Within r2SCAN meta-GGA, ordered Cs0.8K0.2H [R-3m, rhombohedral] (remark: without LO-TO splitting) is found to have an ω_max(Γ) of 734 cm⁻¹.

V3S5Se [P3m1, trigonal] (in the Mo3S5Se lattice) was studied in rVV10, where its lowest Γ-point phonon frequency excluding acoustic modes (imaginary reported as negative) equals 19.53 cm⁻¹.

Within HSE06 hybrid DFT, Ti2GeSi2 [Immm, orthorhombic] is found to have a density of states within about 0.2 eV of the Fermi energy of 0.197 states/eV per atom.

Within HSE06 hybrid DFT, TiTaCr4 [F-43m, cubic] (-2% biaxial strain parallel to (110)) is found to have a volume per atom of 12.9 Å³ per atom.

InAl2P2Sb [I-4m2, tetragonal] (under 8 GPa pressure) was studied in r2SCAN meta-GGA, where its volume per atom equals 22.7 Å³ per atom.

Within r²SCAN50, B3P2N [Cmcm, orthorhombic] (remark: doubtful: the cells may differ in a second way, such as a distortion that only some of them made, so their differences needn't come from the stated change) is found to have a calculated band gap Eg of 2.13 eV.

trigonal selenium [P3_121, trigonal] (+1% uniaxial strain parallel to [0001]) was studied in r²SCAN+D3(BJ), where its E_strained − E_unstrained equals 0.523 meV/atom and its σ (uniaxial, tension positive) equals 0.617 GPa.

CoCuPd8 [Cmmm, orthorhombic] was studied in r2SCAN meta-GGA, where its density of states within about 0.2 eV of the Fermi energy equals 1.076 states/eV per atom, its near-EF spin polarization equals -58.13 % and its largest on-site spin moment equals 2.384 μB.

LaYCu2O2Te2 [P4mm, tetragonal] was studied in HSE06 hybrid DFT, where its bulk elastic modulus equals 74 GPa.

Al7As5Sb2 [I-4m2, tetragonal] was studied in r2SCAN meta-GGA, where its ΔEf equals -0.50 eV/atom.

AgNi2Co3 [P4/mmm, tetragonal] was studied in OFR2 (remark: doubtful: it includes the strain energy of another functional's geometry), where its ΔEf equals 0.19 eV/atom.

AgCd2AlTe4 [I-42m, tetragonal] (under 1.5 GPa pressure) was studied in HSE06 hybrid DFT, where its calculated band gap Eg equals 1.88 eV.

Within PET-OMAD-S (machine-learned potential), B5N3PAs [Imm2, orthorhombic] (+2.25% shear deformation between [001] and [100]) (remark: without LO-TO splitting) is found to have an ω_max(Γ) of 1009 cm⁻¹.

monoclinic lanthanum niobate (+0.8% uniaxial strain parallel to [001]) was studied in r2SCAN meta-GGA (remark: without LO-TO splitting), where its ω_max(Γ) equals 804 cm⁻¹. In experiments on unstrained LaNbO4 (monoclinic fergusonite, C2/c), the highest zone-centre phonon is 803.4 cm⁻¹ (powder, 300 K, Raman spectroscopy).

TaPdCu4 [F-43m, cubic] was studied in EAM (force field), where its volume per atom equals 13.1 Å³ per atom.

GaAl3PAs3 [Amm2] (-3% biaxial strain in the (001) plane) was studied in PET-OMat-S (machine-learned potential), where its volume per atom equals 22.1 Å³ per atom.

In3ScO6 [R-3, rhombohedral] was studied in DFT (PBEsol), where its bulk elastic modulus equals 161 GPa.

MoN2 [P63/mmc] (+2.4% uniaxial strain along [11-20]) was studied in PET-OMAD-S (machine-learned potential), where its direction-averaged lattice contribution to the thermal conductivity at 300 K equals 90.80 W/(m·K), its lattice thermal conductivity perpendicular to the c axis at 300 K equals 83.87 W/(m·K), its κL along the c axis at 300 K equals 104.7 W/(m·K) and its average κL at 300 K (isotopically pure) equals 122.3 W/(m·K).

Within DFT (PBEsol), TiPd3 [I4/mmm, tetragonal] is found to have a ΔEf of -0.63 eV/atom. In the lab, TiPd3 (P63/mmc) shows a formation enthalpy of -260 kJ/mol, or -0.674 eV per atom.

CoBi2O6 [P-31m, trigonal] was studied in r2SCAN meta-GGA, where its calculated density equals 8.417 g/cm^3 and its unit cell dimension a equals 5.454 Å.

Within MACE-MPA-0 (machine-learned potential), Cs2NaFeCl6 double perovskite [Fm-3m] (+2.25% shear strain between [001] and [110]) (remark: without LO-TO splitting) is found to have an ω_max(Γ) of 254 cm⁻¹. Experimentally, unstrained Cs2NaFeCl6 (Fm-3m) has a highest zone-centre phonon of 299.7 cm⁻¹ (single crystal, 110 K, polarised Raman scattering).

Within r²SCAN+D3(BJ)-ATM, scheelite-type LuVO4 [I41/a] is found to have a ΔEf of -3.25 eV/atom.

tin monosulfide (SnS) [I4_1md, tetragonal] was studied in DFT (PBEsol), where its volume per atom equals 23.8 Å³ per atom. In experiments on SnS (Pnma), the volume is 24.19 Å³/atom (diffraction).

Within N12, ZrPd2 [I4/mmm, tetragonal] is found to have a lowest Γ-point phonon frequency excluding acoustic modes (imaginary reported as negative) of 134.1 cm⁻¹.